DFT results

When FrRbCu2Po2 (space group Cm) is calculated with r²SCAN+rVV10, the mean Bader charge (Fr) is 0.72 e, the mean Bader charge (Rb) is 0.78 e, the mean Bader charge (Cu) is 0.02 e and the mean Bader charge (Po) is -0.77 e. We ran r2SCAN on Na2SnO3 (space group C2/c) and found that its calculated band gap is 3.42 eV. Experiment gives it a band gap of 4.2 eV (powder, diffuse reflectance at room temperature). When Cu2HgSnTe2Se2 (space group C2) is calculated with r²SCAN+rVV10, the bulk over shear modulus is 2.79, the longitudinal sound speed is 3.57 km/s, the transverse sound speed is 1.76 km/s, the mean sound speed is 1.97 km/s, the Debye temperature is 196 K and the minimum lattice thermal conductivity is 0.44 W/(m K). When AgPdSbTe3 (space group Pnma) is calculated with r²SCAN+rVV10, the mean Bader charge (Ag) is 0.13 e, the mean Bader charge (Pd) is -0.24 e, the mean Bader charge (Sb) is 0.48 e and the mean Bader charge (Te) is -0.12 e. When Ti3Ni2Pd2Sb4 (space group Pm) is calculated with r2SCAN (remark: metallic, and in good metals electrons carry most of the heat), the bulk over shear modulus is 2.66, the longitudinal sound speed is 4.68 km/s, the transverse sound speed is 2.34 km/s, the mean sound speed is 2.63 km/s, the Debye temperature is 297 K and the minimum lattice thermal conductivity is 0.75 W/(m K). We ran r²SCAN+U on Li2FeScO4 (space group Imma) and found that its electrons per atom (filled shells, Fe 3d) is 5.7, its band centre from the valence band top (filled shells, Fe 3d) is -5.68 eV, its electrons per atom (filled shells, Sc 3d) is 1.3, its band centre from the valence band top (filled shells, Sc 3d) is -3.02 eV, its electrons per atom (filled shells, O 2p) is 5.2 and its band centre from the valence band top (filled shells, O 2p) is -2.44 eV. When Tl2CuF4 (space group I4/mmm) is calculated with r2SCAN, the mean electron mass is 4.40 electron masses. When YCuAl3 (space group Pnma) is calculated with r2SCAN, the colour CIELAB (L*) is 82, the colour CIELAB (a*) is 0.00, the colour CIELAB (b*) is 0.00 and the colour CIELAB (C*) is 0.00. We ran r2SCAN on Cm2Ni2Cu (space group Immm) and found that its field gradient Vzz (Ni) is 5.46 ×10²¹ V/m², its field gradient's asymmetry (Ni) is 0.35, its quadrupole coupling size (Ni) is 21.4 MHz, its highest NQR line (Ni) is 10.9 MHz, its field gradient Vzz (Cu) is 5.69 ×10²¹ V/m² and its field gradient's asymmetry (Cu) is 0.96. When Sr2LaRuO6 (space group C2/m) is calculated with HSE06, the calculated least direct gap is 2.65 eV. When Ti3NiPd3As4 (space group Pm) is calculated with r2SCAN, the plasma frequency is 0.96 eV, the rms Fermi velocity is 1.83 ×10⁵ m/s, the resistivity times mean free path is 106 ×10⁻¹⁶ Ω m², the lowest plasma frequency is 0.70 eV, the highest plasma frequency is 1.12 eV and the resistivity times mean free path along best axis is 84.1 ×10⁻¹⁶ Ω m². When SrYPt4 (space group F-43m) is calculated with r2SCAN, the states at the Fermi level is 0.73 per eV per atom. We ran r2SCAN on TaNiRuPd (space group Pmmm) and found that its resistivity times mean free path along worst axis is 19.2 ×10⁻¹⁶ Ω m² and its spin polarisation of current is -14 %. We ran r²SCAN+U on Li4NiCo3(PO4)4 (space group Pm) and found that its energy of formation is -2.28 eV per atom. We ran HSE06 on Sr2CaReO6 (space group P21/c) and found that its sizes of the largest moments within atomic spheres (Re) is 0.44 μB. When KNaCoBr4 (space group P21/m) is calculated with r²SCAN+U+rVV10, the quadrupole coupling size (Na) is 1.03 MHz, the highest NQR line (Na) is 0.590 MHz, the field gradient Vzz (Co) is 1.35 ×10²¹ V/m², the field gradient's asymmetry (Co) is 0.87, the quadrupole coupling size (Co) is 13.7 MHz and the highest NQR line (Co) is 2.69 MHz. We ran HSE06 on SbH (space group C2/m) and found that its calculated least direct gap is 2.36 eV, its calculated band gap with spin-orbit coupling is 1.45 eV and its calculated least direct gap with spin-orbit coupling is 1.97 eV. When CsLiPr2S4 (space group Cmcm) is calculated with r²SCAN+rVV10, the electron mass (along a) is 0.30 m_e, the electron mass (along b) is 0.85 m_e and the electron mass (along c) is 1.7 m_e. We ran r²SCAN+rVV10 on Li2Pb2US6 (space group C2/m) and found that its hole mass (along b) is 0.60 m_e, its hole mass (at 7° from a) is 0.72 m_e and its hole mass (at 7° from the normal to the ab plane) is 7.9 m_e. We ran r2SCAN on Sc6Ir2O (space group P21/c) and found that its bulk modulus is 96 GPa. When Ba3CaRh2O9 (space group P-3m1) is calculated with r2SCAN, the nearest neighbours (Rh–O) is 1.90 Å, the nearest neighbours (Ca–O) is 2.24 Å and the nearest neighbours (Ba–O) is 2.88 Å. We ran r²SCAN+U shifted to the HSE06 gap on NiMn5O4(BO3)2 (space group Pmc21) and found that its refractive index at long wavelengths is 2.29, its electronic permittivity is 5.24, its refractive index at 589 nm is 2.78, its birefringence at long wavelengths is 0.449, its birefringence at 589 nm is 1.905 and its onset of direct absorption at 1 per μm is 1.68 eV. When 237Np Mössbauer spectroscopy of NpPu2F11 (space group Ibam) is calculated with r2SCAN, the isomer shift against NpAl2 (Np) is -3 mm/s. When Ni3Rh13 (space group Amm2) is calculated with r2SCAN, the mean Bader basin volume (Ni) is 10.5 Å³ and the mean Bader basin volume (Rh) is 13.9 Å³.